DFT results

crystal  space group  system  method  remark  result  experimental value
ordered Cd0.8Zn0.2S0.8Te0.2  Imm2  neutral missing sulfur atom (V_{S}) (site 4 of 4), 30-atom cell, μ_i = μ_i(pure element)  BEEF-vdW  doubtful: it includes the strain energy of another functional's geometry  E_f 2.4 eV  -
niobium monoxide  Pm-3m  hydrogen atom occupying an oxygen lattice site (H_{O}), substitution level 1/12  HSE06 hybrid DFT  -  DOS within ~0.4 eV of E_F 0.243 states/eV per atom  -
Nb7C3N4  P-6m2  -  optB86b-vdW  -  DOS within ~0.4 eV of E_F 0.472 states/eV per atom  -
chalcopyrite silver gallium selenide  -  tellurium atom occupying a gallium lattice site (Te_{Ga}), 25% Te doping  AM05  -  total spin moment m_s of the cell 0.981 μB; maximum site-projected spin moment 0.237 μB  -
V4AgTe8  F-43m  -  DFT-LDA  -  DOS within ~0.4 eV of E_F 0.672 states/eV per atom; spin polarisation in the vicinity of the Fermi level 39.48 %; maximum site-projected spin moment 1.486 μB  -
SnPb5SeS5  Pm  -  r2SCAN meta-GGA  -  cell volume per atom 27 Å^3/atom  -
Cd2HfSnO6  R3  Al substituting for Sn, 1 in 4  HSE06 hybrid DFT  doubtful: it includes the strain energy of another functional's geometry  ΔE_sub -0.4 eV  -
NiVO4  C2/c  (110) surface, 4.5 Å film  EV93  -  maximum site-projected spin moment 0.738 μB  -
RuCo7Ni4  P3m1  -  DFT (PBEsol)  -  DOS within ~0.4 eV of E_F 1.117 states/eV per atom; spin polarisation in the vicinity of the Fermi level -47.10 %; maximum site-projected spin moment 1.695 μB  -
GeBi4Te7  P-3m1  -  HSE06 hybrid DFT  -  calculated widest band gap in the vicinity of the Fermi level 0.909 eV; calculated energy of the lowest unoccupied state relative to the highest occupied state 0.909 eV  band gap = 0.22 eV (0 K, intrinsic conductivity against temperature)
ordered CuIn0.75Al0.25Se2  P1  lead atom occupying an indium lattice site (Pb_{In}) (site 1 of 3), substitution level 1/6  r2SCAN meta-GGA  -  a-axis length 5.773 Å; lattice parameter b 7.089 Å; c 10.82 Å; avg. dopant–NN distance (4 neighbors) 2.828 Å; volume change per atom 1.597 %  -
(0001) Au2Bi3 surface  P6_3/mmc  20.0 Å thin film  MACE-MPA-0 (machine-learned potential)  -  surface formation energy 0.3 J/m2  -
BaYSe2F  P4/mmm  -  r2SCAN meta-GGA  -  a-axis length 5.588 Å; c 4.355 Å  -
(101) BaPbCl4 surface  P4/mmm  8.2 Å thin film  HSE06 hybrid DFT  -  surface formation energy 0.2 J/m2  -
MnAl10Au2  P1  closely spaced dopants  DFT (PBEsol)  -  DOS within ~0.4 eV of E_F 0.466 states/eV per atom; spin polarisation in the vicinity of the Fermi level -7.12 %; total spin moment m_s of the cell 0.710 μB; maximum site-projected spin moment 0.699 μB; pair association energy (negative favors association) 0.153 eV  -
TiCr3C2Si2  P3m1  -  PBEsol+DMFT  -  max. long-lived d moment (PM state) 0.604 μB; largest instantaneous d-electron local moment 1.991 μB  -